First-principles data

Task: estimate the LDA result for Ba$_2$AgSbO$_6$(100) surface (space group I4/m) (t$_{film}$ = 11.2 Å) (remark: doubtful: it includes the strain energy of another functional's geometry).
Answer: surface energy 1.21 J/m2

Task: estimate the PBEsol result for Mg$_5$Sc$_3$(100) surface (space group I4/mmm) (t$_{film}$ = 10.0 Å).
Answer: density of states within about 0.2 eV of the Fermi level 1.186 states/eV per atom

Task: estimate the HSE06 result for a Ca$_{Yb}$ center in YbPdCu$_4$ (space group F-43m) (site fraction 1/4).
Answer: density of states within about 0.4 eV of the Fermi level 0.264 states/eV per atom

Task: estimate the PET-OMat-S (machine-learned potential) result for Hf$_3$Zr$_2$WSi$_6$C$_{12}$ (space group P31m).
Answer: energy of formation -0.05 eV/atom

Task: estimate the SevenNet-l3i5 (machine-learned potential) result for a V$_{As}^{×}$ center (next to 4 Ga) in ordered Ga$_{2.5}$Al$_{1.5}$N$_3$As (space group P3m1) (relative to the pure elements, supercell of 48 atoms) (remark: doubtful: it relaxed to a cell whose proportions differ from the given one's by over 8%).
Answer: defect formation energy -0.11 eV

Task: estimate the HSE06 result for a Se$_{S}^{×}$ center (site 2 of 3) in Pb$_7$SnS$_4$Se$_4$ (space group P2/m) (calculated in a cell of 32 atoms).
Answer: calculated widest gap near the Fermi level 0.335 eV and calculated gap between filled and empty levels 0.335 eV

Task: estimate the LDA result for a sheet of Ge2PtSe2Te2 (space group C2/m) (2 layers).
Answer: calculated band gap 0.31 eV

Task: estimate the HSE06 result for a Cu$_{Pt}$ center in B20 PtAl (site fraction 1/16).
Answer: substitution energy 1.55 eV

Task: estimate the HSE06 result for a neutral In vacancy in In4Sn5 (space group I4/mmm) (27-atom cell).
Answer: density of states within about 0.4 eV of the Fermi level 0.422 states/eV per atom

Q: What does HSEsol give for Sc$_4$As$_3$Se (space group Pm-3m)?
A: The volume is 19.8 Å³/atom.

Q: What does HSE12s+SOC give for SrGeN$_2$(001) surface (space group P2$_1$/c) (t$_{film}$ = 7.9 Å)?
A: The ionization energy is 3.87 eV.

Task: estimate the rev-vdW-DF2 result for a neutral Nb-on-Ta antisite in TaNbMo6 (space group P4/mmm) (32-atom cell).
Answer: density of states within about 0.4 eV of the Fermi level 0.539 states/eV per atom

Task: estimate the r2SCAN+SOC result for the (11-20) surface of Ba2Pd6AlSb (space group R-3m) (10.3 Å film) (remark: doubtful: the cell's symmetry or starting geometry may have kept it from a lower structure).
Answer: work function 3.94 eV

Q: What does r2SCAN give for a (010)-oriented film of RbAg$_2$Cl$_3$ (approximately 8 Å thick, indexed in the ordered unit cell, with Na on the outermost Ag sites)?
A: The calculated band gap is 3.57 eV.

Task: estimate the r2SCAN result for a Fe$_{In}$ center (site 3 of 3) in Pt$_3$In$_2$ (space group P6$_3$/mmc) (site fraction 1/16).
Answer: lattice constant a 5.594 Å, lattice constant c 13.83 Å, mean distance from the doped site to its 9 nearest neighbours 2.761 Å and change in volume per atom -0.658 %

Q: What does DD-PBE0 give for a Si$_{i}^{×}$ center in ordered Ge$_{0.625}$Si$_{0.375}$ (space group Amm2) (calculated in a cell of 48 atoms)?
A: The calculated widest gap near the Fermi level is 0.468 eV and the calculated gap between filled and empty levels is 0.468 eV.

Q: What does rVV10 give for As$_2$S$_2$Se (space group P2$_1$/c) (remark: doubtful: it relaxed to a cell whose proportions differ from the given one's by over 8%)?
A: The hole mass (harmonic mean over directions) is 0.698 m_e.

Task: estimate the r2SCAN result for V$_4$CrTe$_4$ (space group I4/m).
Answer: volume 20.6 Å³/atom

When Ca3SiO (Pnma) is measured, the band gap is 0.87 eV (powder, diffuse reflectance).
Q: What does revPBE0 give for cubic antiperovskite Ca$_3$SiO?
A: The calculated widest gap near the Fermi level is 1.122 eV and the calculated gap between filled and empty levels is 1.122 eV.

Task: estimate the PBEsol+SOC result for FeCo$_3$Pt (space group P2$_1$/m).
Answer: net moment 1.60 μB/atom

Task: estimate the HSE06 result for a Li$_{i}^{×}$ center in Ba$_2$ZrSnO$_6$ (space group Fm-3m) (relative to the pure elements, supercell of 40 atoms) (remark: doubtful: it includes the strain energy of another functional's geometry).
Answer: defect formation energy 3.26 eV

Task: estimate the PBEsol result for Pt$_8$Ag(100) surface (space group I4/mmm) (t$_{film}$ = 5.0 Å).
Answer: work function 5.65 eV

Task: estimate the HSE06 result for the (010) surface of Mg2ZnSi (space group Amm2) (9.7 Å film) (remark: doubtful).
Answer: density of states within about 0.2 eV of the Fermi level 0.278 states/eV per atom

Q: What does SevenNet-l3i5 (machine-learned potential) give for ordered YSc$_3$Sb$_{1.5}$As$_{2.5}$ (space group Imm2)?
A: The energy of formation is -1.19 eV/atom.